Simulation summary

[DFT-PBE] C54 titanium disilicide, +0.75% biaxial strain parallel to (001): unit-cell edge length a = 4.838 Å, cell parameter along the b axis = 8.324 Å, unit-cell parameter c = 8.547 Å, mass per unit volume = 4.015 g/cc, average nearest-neighbor distance = 2.544 Å, shortest Ti–neighbor distance in the first coordination shell = 2.560 Å; vs measured: TiSi2 (Fddd): a = 4.8, b = 8.27, c = 8.55 Å (quoted from Rosenkranz and Frommeyer, on the paper's own axes); unstrained TiSi2 (Fddd): density = 4.043 g/cm³